Simulation summary

Q: What does B3LYP give for the rubidium silver vanadium sulfide Rb2AgVS4 (space group Fddd, No. 70) (on the r2SCAN+rVV10 structure)?
A: The theoretical least direct gap is 2.85 eV.

Task: estimate the rVV10 result for CdI2-type VCl2 (space group P-3m1, No. 164).
Answer: volume 21.0 Å³ per atom

In the lab, KBiSe2 (R-3m) shows an optical gap of 1.09 eV (at room temperature, by diffuse reflectance, on a powder).
Task: estimate the r2SCAN+rVV10 with independent particles and HSE06's gap, where absorption reaches 1 per μm result for alpha-NaFeO2-type KBiSe2 (on the r2SCAN+rVV10 structure) (remark: by direct transitions alone, 0.53 eV above the indirect gap).
Answer: theoretical optical gap 2.28 eV

Task: estimate the AM05 result for the iridium sulfide Ir2S3 (space group Pbcn, No. 60).
Answer: volume 15.4 Å³ per atom

Experimentally, CrB2 (P6/mmm) has a formation enthalpy of -31 kcal/mol, or -0.448 eV/atom (C32, hexagonal).
Task: estimate the r2SCAN0 result for AlB2-type CrB2 (space group P6/mmm).
Answer: formation energy -0.23 eV per atom

Task: estimate the GGA-PBE result for Ag2VI3O11 (space group Pbca, No. 61).
Answer: lattice constant a 7.198 Å, lattice constant b 35.707 Å and lattice constant c 8.130 Å

As measured, LaGaO3 (Pnma) has a = 3.875 Å (perovskite, on the paper's own axes).
Task: estimate the revTPSS result for orthorhombic LaGaO3 (space group Pnma).
Answer: lattice constant a 5.514 Å, lattice constant b 7.800 Å and lattice constant c 5.539 Å

When NaI (Fm-3m) is measured, the volume is 33.90 Å³/atom (diffraction).
Task: estimate the GGA-PBEsol result for NaI (space group Fm-3m).
Answer: volume 32.8 Å³ per atom